Simulation summary

| Compound | Space group | System | Functional | Remark | Result | experiment |
|---|---|---|---|---|---|---|
| Cu3AsS3Se | Cm | -2.25% biaxial strain in the (010) plane | DFT (PBEsol) | - | density of states within about 0.2 eV of the Fermi energy 0.233 states/eV per atom; strain energy 8.169 meV per atom; avg. in-plane stress (+ = tension) -2.974 GPa | - |
| CuGaSi2O6 | R3 | - | DFT (PBEsol) | doubtful: the gap is so narrow that the bands may be inverted | direction-averaged hole mass mh (harmonic mean) 4.057 m₀ | - |
| C3H20N4S10 | Fmm2 | at 0.5 GPa | r2SCAN+D3(BJ) | - | cell parameter a 7.785 Å; b-axis length 19.37 Å; cell parameter along the c axis 12.79 Å; theoretical density 1.490 g/cc; average distance from each atom to its closest neighbor 1.281 Å; minimum distance from S to its nearest neighbors 1.369 Å | - |
| Hf5Sc2N3 | R-3m | - | r2SCAN meta-GGA | - | density of states within about 0.2 eV of the Fermi energy 0.618 states/eV per atom | - |
| rhombohedral BiIn2Cu | R3m | biaxially strained by +2.4% in the (0001) plane, cell otherwise fixed | SevenNet-0 (machine-learned potential) | - | strain energy 8.252 meV per atom; avg. in-plane stress (+ = tension) 2.048 GPa | - |
| tetragonal ordered In0.2Ga0.4Al0.4P | I-4m2 | - | GFN1-xTB (tight binding) | - | mean atomic volume 23 A^3/atom | - |
| Zn7Al3 | C2/m | - | HSE06 hybrid DFT | - | theoretical band gap 0.0 eV | - |
| orthorhombic perovskite barium metatitanate | - | +5.4% shear deformation between [001] and [010] | GLLB-SC | - | CBM effective mass 0.88 m₀ | unstrained BaTiO3 (phase not stated): electron mass = 10 m_e (smallest effective mass, slightly oxygen-deficient) |
| cubic perovskite calcium titanium trioxide | - | - | HSE06 hybrid DFT | doubtful: it includes the strain energy of another functional's geometry | ΔHf -3.3 eV atom⁻¹ | CaTiO3 (orthorhombic perovskite, Pnma): formation enthalpy = -1660.6 kJ/mol (298 K) |
| triclinic NbI5 (niobium(V) iodide) | P-1 | P = 4 GPa | r2SCAN+D3(BJ) | - | mean atomic volume 33 A^3/atom | NbI5 (P-1) at ambient pressure: volume = 37.95 Å³/atom (diffraction) |
| C7BrF4N | Pna21 | at 4 GPa | r2SCAN+D3(BJ) | - | theoretical minimum direct energy gap 3.083 eV | - |
| B1 rubidium fluoride | - | under uniaxial strain of +1% in the [001] direction | vdW-DF-C09 | - | CBM effective mass 0.46 m₀ | - |
| monoclinic AlInGe2O7 | C2/m | - | r2SCAN meta-GGA | - | strong optical absorption onset E_onset at 10 μm⁻¹ 4.801 eV; R(589 nm) 9.265 %; real refractive index (589 nm) 1.875; optical constant k at λ = 589 nm 0.000; real refractive index (193 nm) 2.085; optical constant k at λ = 193 nm 0.421 | - |
| ScPb2TaO6 | P21/c | - | r2SCAN meta-GGA | doubtful | direction-averaged hole mass mh (harmonic mean) 0.722 m₀ | - |
| LaAu2CdGa2 | P-3m1 | +3% uniaxial strain along [0001] | MACE-MPA-0 (machine-learned potential) | - | mean atomic volume 22 A^3/atom | - |
| tetragonal Cu6LaAs2 | P4/mmm | - | AM05 | doubtful: it includes the strain energy of another functional's geometry | ΔHf -0.3 eV atom⁻¹ | - |
| cubic AsS2 | Pa-3 | - | DFT-LDA | - | density of states within about 0.4 eV of the Fermi energy 0.699 states/eV per atom | - |
| cubic Pt6Sc2B | Fm-3m | - | WC | doubtful: the average over energy may be far from the value at the Fermi level itself, and can even change the other way | density of states within about 0.2 eV of the Fermi energy 0.717 states/eV per atom | - |
| orthorhombic Al8Cu3Ti | C222 | - | PET-MAD-S 1.6 (machine-learned potential) | - | wavenumber of the lowest-lying optical phonon at the Brillouin zone centre (negative if imaginary) -101.6 cm⁻¹ | - |
| orthorhombic Sn4Pd | Ccce | - | DFT (PBEsol) | - | density of states within about 0.2 eV of the Fermi energy 0.332 states/eV per atom | - |
| RbIBr2 | R-3m | - | DFT-LDA | - | direction-averaged hole mass mh (harmonic mean) 1.557 m₀ | - |
| tetragonal OsCoBa2O6 | I4/mmm | - | PBEsol+SOC | not the ground state | density of states within about 0.4 eV of the Fermi energy 0.651 states/eV per atom; largest single-site spin moment (m_max) 2.546 μ_B; maximum magnitude of the site-projected orbital moment 0.215 μ_B | - |
| Au3Ag4Cu2In3 | P3m1 | - | PET-MAD-S 1.6 (machine-learned potential) | - | mean atomic volume 18 A^3/atom | - |
| rhombohedral SrGeF | R-3m | - | DFT (PBEsol) | - | direction-averaged hole mass mh (harmonic mean) 0.970 m₀; GH 36.28 GPa; Hill Young's modulus EH 90.45 GPa; Poisson's ratio (Voigt–Reuss–Hill average) 0.247; longitudinal wave speed cL in a polycrystal 4.723 km/s | - |